Calculated properties

Cd2ZnS2Te (space group P3m1)
functional: PET-OMat-S (machine-learned potential)
elastic constant C44: 16.12 GPa
Poisson's ratio (Hill average): 0.337
longitudinal speed of sound in a polycrystal: 3.756 km/s
transverse speed of sound in a polycrystal: 1.862 km/s
elastic Debye temperature: 206.7 K

Ir3Al (space group I4/mcm), at p = 15 GPa
functional: GGA-PBEsol
reflectance at 589 nm: 57.98 %
refractive index at 589 nm: 3.782
extinction coefficient at 589 nm: 3.624
refractive index at 193 nm: 1.645
extinction coefficient at 193 nm: 1.931

Zr3TiO8 (space group I-42m), (001)-plane biaxial strain: -0.8%
functional: rigid-ion Morse (force field)
volume: 11.1 Å³/atom

Nb2MoRu (space group P4/mmm)
functional: LDA
density of states within about 0.2 eV of the Fermi level: 0.497 states/eV per atom

Nb4Ru4CN3 (space group Pmm2)
functional: r²SCAN+rVV10
density of states within about 0.4 eV of the Fermi level: 0.592 states/eV per atom
energy relative to the I4mm order: -3.427 meV/atom

Be2Zn2STe3 (space group Pmm2), at p = 2 GPa
functional: TASK
median energy of the optical transitions: 6.522 eV

ZrTe3 (space group P4/mmm)
functional: MACE-MPA-0 (machine-learned potential)
elastic constant C44: 1.10 GPa
Poisson's ratio (Hill average): 0.419

Al2TeO6 (space group P-31m), -1.5% biaxial strain in the (11-20) plane
functional: LDA
hole mass (harmonic mean over directions): 0.941 m_e

Hf2MoPt (space group P4/mmm)
functional: r²SCAN
calculated band gap: 0.00 eV

BSiSbN4 (space group R3)
functional: HSE
calculated band gap: 4.03 eV

Sr4CaHg (space group P4/mmm)
functional: HSEsol
density of states within about 0.2 eV of the Fermi level: 0.920 states/eV per atom
shear modulus (Hill average): 8.06 GPa
Young's modulus (Hill average): 20.76 GPa
elastic constant C11: 29.21 GPa
elastic constant C12: 8.43 GPa
elastic constant C13: 12.89 GPa

Ta3W2Al6 (space group Cmmm)
functional: PET-OMAD-S (machine-learned potential)
volume: 15.7 Å³/atom

Bi2InS4I (space group C2/m)
functional: rSCAN
remark: doubtful: it includes the strain energy of another functional's geometry
formation energy: -0.59 eV/atom

Pd3InSn2 (space group P6/mmm)
functional: MACE-MPA-0 (machine-learned potential)
bulk modulus: 88 GPa

Ti3B2O (space group C2/m)
functional: MACE-MPA-0 (machine-learned potential)
shear modulus (Hill average): 120.6 GPa
Young's modulus (Hill average): 306.1 GPa
Poisson's ratio (Hill average): 0.269
longitudinal speed of sound in a polycrystal: 9.085 km/s
transverse speed of sound in a polycrystal: 5.105 km/s
elastic Debye temperature: 764.2 K

zinc-blende InN, at p = 5 GPa
functional: optB86b-vdW
volume: 15.3 Å³/atom
experiment: InN (P63mc) at ambient pressure: volume = 15.39 Å³/atom (diffraction)

SrNiO3 (space group P6_3mc), (11-20)-plane biaxial strain: -1.5%
functional: GGA-PBEsol
energy relative to the unstrained cell: 3.666 meV/atom
mean in-plane stress, positive in tension: -3.046 GPa

PuAl2 (space group Cmmm)
functional: LDA
remark: doubtful: the average over energy may be far from the value at the Fermi level itself, and can even change the other way
density of states within about 0.4 eV of the Fermi level: 1.845 states/eV per atom

EuCoRh4P2 (space group Immm)
functional: GGA-PBEsol
remark: without LO-TO splitting
highest zone-center phonon frequency: 424 cm-1

VCu (space group P4/mmm)
functional: HSE
calculated band gap: 0.00 eV

C2N2Se (space group Pbca)
functional: r²SCAN
remark: doubtful: the result may have an error that comes from the set-up or the analysis
mean electron effective mass: 1.40 m_e

BaZrO3 (space group I4/mcm)
functional: DD-PBE0
calculated smallest direct gap: 5.050 eV
experiment: BaZrO3 (cubic perovskite, Pm-3m): smallest direct gap = 4.86 eV (UV-visible transmittance)

InGaWO6 (space group P-31c), -1.5% uniaxial strain along [0001], other dimensions held
functional: HSE
calculated band gap: 4.14 eV

In3Al3P5Sb (space group P3m1), +3% biaxial strain in the (10-10) plane
functional: r²SCAN
density of states within about 0.4 eV of the Fermi level: 0.083 states/eV per atom
energy relative to the unstrained cell: 17.96 meV/atom
mean in-plane stress, positive in tension: 3.856 GPa